| formula | space group | system | theory | remark | result | lab value |
|---|---|---|---|---|---|---|
| Ga2TeS | R3m | -3% uniaxial strain along [1-100] | PBEsol+D3 | - | volume 24.9 Å3/atom | - |
| ordered CuCo<sub>2</sub>Sn<sub>0.75</sub>Si<sub>0.25</sub> | #166 | - | SevenNet-l3i5 (machine-learned potential) | - | volume 12.7 Å3/atom | - |
| KBaP | F-43m | -1.2% biaxial strain in the (110) plane | DFT-r2SCAN | - | energy difference ΔE with respect to the unstrained lattice 1.649 meV/atom; average in-plane stress (σ<sub>xx</sub> + σ<sub>yy</sub>)/2 (tensile > 0) -0.539 GPa | - |
| SnSeTe | Immm | at 4.5 GPa | rVV10 | - | electronic density of states near the Fermi level (within about 0.2 eV) 0.312 states/eV per atom | - |
| sodium sulfhydrate | #26 | - | DFT-PBEsol | without LO-TO splitting | highest Γ-point phonon frequency 2571 cm⁻¹ | - |
| ordered Ba<sub>0.5</sub>Sr<sub>0.5</sub>Bi<sub>2</sub>O<sub>6</sub> | #12 | (001)-plane biaxial strain: +1.6% | DSH | - | calculated min. direct gap 3.797 eV | - |
| Zr6TiV3Ag2 | Pmm2 | - | SevenNet-l3i5 (machine-learned potential) | - | ΔE vs. I4mm order -0.998 meV/atom | - |
| YbFe2Ge2 | I4/mmm | spins ferromagnetic | DFT-r2SCAN | - | volume 16.6 Å3/atom | - |
| CsRbAgBi | #11 | - | DFT-HSE06 | - | θ<sub>D</sub> from elastic constants 103.6 K | - |
| CsNiRhCl<sub>6</sub> | #162 | +4.5% [11-20]/[1-100] shear strain | DFT-PBEsol | - | maximum local spin moment 1.220 Bohr magnetons; energy difference ΔE with respect to the unstrained lattice 1.258 meV/atom; tangential stress 0.412 GPa | - |
| Cd<sub>4</sub>Cu<sub>2</sub>S<sub>5</sub>O | #12 | under an applied pressure of 2.5 GPa | v2-sregTM | - | electronic density of states near the Fermi level (within about 0.4 eV) 0.191 states/eV per atom | - |
| ordered CdSn<sub>0.5</sub>Ge<sub>0.5</sub>P<sub>2</sub> | #1 | - | SG4 | - | volume 23.6 Å3/atom | - |
| FeCo<sub>2</sub>Rh | #139 | - | PBEsol+DMFT | - | largest paramagnetic-state d-shell local moment at long times 1.992 Bohr magnetons; largest instantaneous d-shell moment m<sub>inst</sub> 2.481 Bohr magnetons | - |
| SbGaSeTe<sub>2</sub> | #160 | under an applied pressure of 4 GPa | vdW-DF-C09 | - | electronic density of states near the Fermi level (within about 0.2 eV) 0.210 states/eV per atom | - |
| bismuth indate | #33 | under uniaxial strain of -1.6% in the [010] direction | DFT-HSE06 | - | calculated min. direct gap 4.296 eV | - |
| ReZrSe4 | Cmmm | on the lattice of ReTiSe4 | rMS-RPBEl | - | electronic density of states near the Fermi level (within about 0.2 eV) 0.793 states/eV per atom | - |
| TaMo2 | P63/mmc | - | vdW-DF3-opt1 | - | electronic density of states near the Fermi level (within about 0.4 eV) 0.996 states/eV per atom | - |
| BaAu<sub>2</sub>Si | #194 | at the lattice parameters of BaNi<sub>2</sub>Si | DFT-PBEsol | - | mean nearest-neighbor separation 2.596 Å; mean Au-site bond distance (CN = 6) 2.615 Å | - |
| Y<sub>2</sub>Fe<sub>2</sub>In | #65 | (010)-plane biaxial strain: +1.6% | optPBE-vdW | - | volume 21.3 Å3/atom | - |
| Ti<sub>3</sub>MoSe<sub>8</sub> | #164 | - | rev-vdW-DF2 | - | volume 21.0 Å3/atom | - |
| Ir<sub>3</sub>Pt<sub>2</sub>Al<sub>5</sub> | #123 | (001)-plane biaxial strain: +2% | DFT (LDA) | - | volume 13.6 Å3/atom | - |
| Ga<sub>2</sub>AlPAs<sub>2</sub> | #44 | (010)-plane biaxial strain: -3%, cell clamped out of plane | DFT (LDA) | - | energy difference ΔE with respect to the unstrained lattice 25.39 meV/atom; average in-plane stress (σ<sub>xx</sub> + σ<sub>yy</sub>)/2 (tensile > 0) -6.672 GPa | - |
| Na<sub>5</sub>HCl<sub>4</sub> | #139 | - | PET-MAD-S 1.6 (machine-learned potential) | - | Voigt–Reuss–Hill shear modulus 16.74 GPa; Hill Young's modulus E<sub>H</sub> 41.47 GPa; stiffness matrix element C11 48.14 GPa; stiffness matrix element C12 21.27 GPa; stiffness matrix element C13 11.37 GPa; stiffness matrix element C33 54.06 GPa | - |
| 2Ha-tantalum(IV) selenide | - | - | HISS+SOC | - | calculated band-gap energy 0.00 eV | band gap = 0 eV (a metal, no gap) |
| Sr2Au2Bi | P4/mbm | - | DFT-PBEsol | - | electronic density of states near the Fermi level (within about 0.2 eV) 0.509 states/eV per atom; total-energy difference E − E_Cmmm 58.51 meV/atom | - |
| Ga<sub>3</sub>PAs<sub>2</sub> | #164 | - | DFT-HSE06 | - | volume 18.1 Å3/atom | - |
| ordered Mg<sub>0.75</sub>Hg<sub>0.25</sub>Se | #25 | - | mBEEF | doubtful | m<sub>h</sub>* (harmonic average over directions) 0.750 m0 | - |
| Zr<sub>4</sub>RhGa | #124 | - | PET-OMat-S (machine-learned potential) | without LO-TO splitting | highest Γ-point phonon frequency 218 cm⁻¹ | - |
| antimonyl bromide | #129 | (001)-plane biaxial strain: +4.5%, cell clamped out of plane | r²SCAN+D3(BJ) | - | m<sub>h</sub>* (harmonic average over directions) 0.900 m0; energy difference ΔE with respect to the unstrained lattice 42.75 meV/atom; average in-plane stress (σ<sub>xx</sub> + σ<sub>yy</sub>)/2 (tensile > 0) 7.005 GPa | - |
| MgTiIrAl | #216 | - | DFT-PBEsol | - | volume 14.9 Å3/atom | - |
| Pt<sub>10</sub>CdIn | #65 | (001)-plane biaxial strain: +1.6%, cell clamped out of plane | DFT-r2SCAN | - | mean nearest-neighbor separation 2.811 Å; d<sub>min</sub>(In–first shell) 2.832 Å; first-shell In bond distance (max.) 2.875 Å | - |
| MnGa<sub>2</sub>BiO<sub>8</sub> | #65 | - | DFT-PBEsol | - | bulk elastic modulus 189 GPa | - |